Computed values

Mg6TeSO12 (space group R-3); mBJ; calculated direct gap Eg,dir: 5.021 eV
TaNbN (space group P4/nmm); DFT (LDA) (remark: doubtful: it includes the strain energy of another functional's geometry); ΔEf: -1.00 eV per atom
hexagonal TiSiC₂ (space group #186); SCAN; V/N: 11.7 Å3/atom
VWS₂Se₂, sheet, on the lattice of NbWS2Se2; DFT-r2SCAN (remark: doubtful); work function: 5.91 eV
monoclinic Nb₂W₂As₃P₅ (space group #8), +2% uniaxial strain along [010]; DFT-PBEsol; V/N: 16.0 Å3/atom
monoclinic lead bismuth selenide Pb₇Bi₄Se₁₃ (space group #12), +1% uniaxial strain along [100], other dimensions held; DFT (LDA); hole effective mass (harmonic mean over directions): 1.842 m_e; energy relative to the unstrained structure: 0.606 meV atom⁻¹; uniaxial stress (tension positive): 0.705 GPa
tetragonal intermetallic PtAl₂ (space group #139), -1% biaxial strain in the (001) plane; DFT-PBE; V/N: 15.1 Å3/atom [expt.: unstrained PtAl2 (Fm-3m): volume 17.20 Å³/atom (diffraction)]
kesterite Cu₂ZnSnS₄, +0.8% biaxial strain in the (001) plane; PET-OMat-S (machine-learned potential); V/N: 20.5 Å3/atom [expt.: unstrained Cu2ZnSnS4 (I-4): volume 20.02 Å³/atom (293 K, diffraction)]
zinc-blende ZnSe (space group F-43m), +3.6% biaxial strain in the (001) plane; LDA (VWN); effective mass of electrons: 0.07 m_e [expt.: unstrained ZnSe (F-43m): electron mass 0.16 m_e (298 K, density-of-states)]
tetragonal lead tin titanium oxide Pb₂SnTiO₆ (space group #123), at 3 GPa; DFT-PBEsol; lattice parameter a: 3.988 Å; lattice constant c: 7.925 Å; crystallographic density Dx: 8.920 g/cm^3; average distance from each atom to its closest neighbor: 2.121 Å; minimum first-shell distance around Sn: 1.994 Å; distance from tin to the furthest atom in its first coordination sphere: 2.055 Å
rhombohedral intermetallic RuPt (space group #166), -0.5% biaxial strain in the (0001) plane; LDA (VWN); electronic density of states near the Fermi level (within about 0.2 eV): 1.425 states/eV per atom; average vF: 4.289 10⁵ m/s
SnSi2O6 (space group C2), -1.6% biaxial strain in the (001) plane; vdW-DF-cx; V/N: 13.1 Å3/atom
monoclinic nickel arsenide NiAs₂ (space group #15); DFT-HSE06; calculated VBM–CBM gap: 1.22 eV [expt.: NiAs2 (β, rammelsbergite, marcasite type, Pnnm): band gap 0.05 eV (ceramic, approximate thermal gap from 400-500 K data, sintered sample, resistivity versus temperature)]
L12 LuPt₃ (space group #221); DFT-PBEsol; calculated VBM–CBM gap: 0.00 eV
delafossite CuTaN₂ (space group #166); mBJ; effective mass of electrons: 0.35 m_e
trigonal tungsten molybdenum oxide W₂MoO₉ (space group #164); DFT-PBEsol (remark: doubtful: the gap is so narrow that the bands may be inverted); effective mass of electrons: 0.22 m_e
monoclinic Sn₂GeSi₇ (space group #8), +2% biaxial strain in the (010) plane; DFT-PBE (remark: doubtful: the gap is so narrow that the bands may be inverted); hole effective mass (harmonic mean over directions): 0.138 m_e
hexagonal BN, +1.6% uniaxial strain along [11-20]; GFN1-xTB (tight binding) (remark: doubtful); hole effective mass (harmonic mean over directions): 1.266 m_e
rhombohedral LaCuNCl (space group #160); HSEsol; calculated direct gap Eg,dir: 3.397 eV
rhombohedral indium gallium nitride InGa₂N₃ (space group #146), +2.4% biaxial strain in the (0001) plane, other dimensions held; DFT-PBE; average distance from each atom to its closest neighbor: 2.028 Å; minimum first-shell distance around Ga: 1.973 Å; distance from gallium to the furthest atom in its first coordination sphere: 2.086 Å
rock-salt ZrN (space group Fm-3m); DFT-PBE; V/N: 12.3 Å3/atom [expt.: volume 11.99 Å³/atom (diffraction)]
hexagonal intermetallic CoRu₃ (space group #187); DFT-PBE (remark: doubtful); ΔEf: 0.16 eV per atom
Sr2Ca2As2O (space group Cmm2), +2% biaxial strain in the (100) plane; rev-vdW-DF2; hole effective mass (harmonic mean over directions): 0.313 m_e
trigonal lanthanum gadolinium sulfide LaGd₃S₆ (space group #156); HSEsol; magnetization M: 2.10 Bohr magnetons per atom